Calculated properties

Calculations on CoNi2Ge2 (C2/c) with r2SCAN yield a largest local moment of 0.97 Bohr magnetons, a saturation magnetization of 0.00 T, a magnitude of the spin polarization at the Fermi level of 0.00 % and an energy of the lowest non-ferromagnetic order relative to the ferromagnetic state of -9 meV per magnetic atom. Calculations on MnF3 (manganese trifluoride) (Pm-3m) with r2SCAN yield a volume per atom of 14 Å^3/atom. As measured, MnF3 (C2/c) has a volume of 12.55 Å³/atom (diffraction). With r²SCAN+U, we obtain for NiO2 (nickel(IV) oxide) (Pnnm) a volume per atom of 9 Å^3/atom. With r2SCAN, we obtain for SrZr2VN5 (P21) a volume per atom of 13 Å^3/atom.